Calculated properties

With r²SCAN+U, we obtain for In2V2O7 (C2) a total magnetic moment per atom of 0.18 Bohr magnetons per atom.
Calculations on cubic TaOsIrBe (F4̄3m) with DFT (r2SCAN) yield an enthalpy of formation of -0.51 eV atom⁻¹.
Experimentally, VN (B1, Fm-3m) has a formation enthalpy of -217.3 kJ/mol. Calculations on hexagonal VN (P6₃/mmc) with DFT (r2SCAN) yield an enthalpy of formation of -1.25 eV atom⁻¹.
With DFT (r2SCAN), we obtain for RbTaN2 (R-3m) a mean atomic volume of 14.6 Å³ per atom.
Calculations on monoclinic Na₂CoGeO₄ (Pc) with DFT (r2SCAN) yield a current spin polarization along the optimal direction of 0.0 %, a largest altermagnetic splitting between spin-up and spin-down bands of 0.00 eV, a mean altermagnetic band splitting of 0.000 eV and an E(lowest non-altermagnetic order) − E(lowest altermagnetic order) of -0.6 meV per magnetic atom.
Calculations on chalcopyrite CuFeSe₂ with r²SCAN+rVV10 yield a total magnetic moment per atom of 0.00 Bohr magnetons per atom.
With r²SCAN+rVV10, we obtain for monoclinic AgAlCl₅ (C2/m) a maximum local magnetic moment of 0.37 μB, a magnetisation μ0M of 0.00 T and a FM stabilisation energy against the most favourable competing order of -17 meV per magnetic atom.
When VOBr (Pmmn) is measured, the density is 4.53 g/cm³ (X-ray density). Calculations on rhombohedral VOBr (R3̄m) with r²SCAN+U yield a ρ_calc of 4.87 g cm⁻³ and an energy above the convex hull of competing phases of 55 meV atom⁻¹.
Calculations on triclinic TaI₃Br₂ (P1̄) with hybrid DFT (HSE06) yield a calculated band gap Eg of 2.16 eV.
Calculations on rhombohedral Li₁₂Zn₅Al₃ (R3m) with DFT (PBE) yield a total magnetic moment per atom of 0.00 Bohr magnetons per atom.
As measured, SrHfO3 (Pnma) has a band gap of 6.1 eV (film, spectroscopic ellipsometry). With G0W0@r²SCAN, we obtain for cubic SrHfO₃ (Im3̄) (start: r²SCAN) a minimum over k of Ec(k) − Ev(k) in r2SCAN-based G0W0 of 6.36 eV and a ΔEg (direct minus fundamental, G0W0 from r²SCAN) of 0.23 eV.
In the lab, MnGa2S4 (Pna21) shows a density of 3.54 g/cm³ (β, quenched from 950-1000 C, X-ray density). With DFT (r2SCAN), we obtain for MnGa2S4 (Pna21) a ρ_calc of 3.47 g cm⁻³, an energy above the convex hull of competing phases of 5 meV atom⁻¹ and an E_coh of 3.87 eV atom⁻¹.